With r2SCAN meta-GGA, we obtain for SrSeF6 in Fm-3m a V/N of 20.6 A^3/atom.
With PET-MAD, we obtain for Ga1 Li1 O6 Si2 in Aea2 (temperature: 1200) a mean αL (300–1200 K) from uMLIP molecular dynamics of 7.8 ppm/°C.
Calculations on stannite-type Ag2ZnSnS4 (spin-paired calculation) with r2SCAN meta-GGA yield a V/N of 22.9 A^3/atom.
Calculations on Br4 Fe2 O1 in C2/m (transition: Néel) with r2SCAN linear response yield a paramagnetic Curie temperature θp from linear-response theory of -1146 K, a magnon bandwidth from linear-response theory of 104 meV and a spin-wave velocity vsw from linear-response theory of 30.9 km s⁻¹.
Experimentally, Ge1 Sb1 Ti1 (P4/nmm) has a volume of 18.76 Å³/atom (295 K, diffraction). Calculations on Ge1 Sb1 Ti1 in P4/nmm with r2SCAN meta-GGA yield a V/N of 18.8 A^3/atom.
Calculations on H2 Ni1 O4 Sn1 in P2_1 with HSE06 hybrid DFT yield a theoretical Eg^dir of 3.46 eV.
With diffusion Monte Carlo on cohesion (with LDA's fixed nodes, against r2SCAN), we obtain for Al1 Mg3 N3 in P2/m a ΔE_coh (DMC − DFT) of -0.09 eV atom⁻¹.
Calculations on Ca2 O6 Sr1 W1 in Pc with PBE0 yield a theoretical energy gap of 5.54 eV.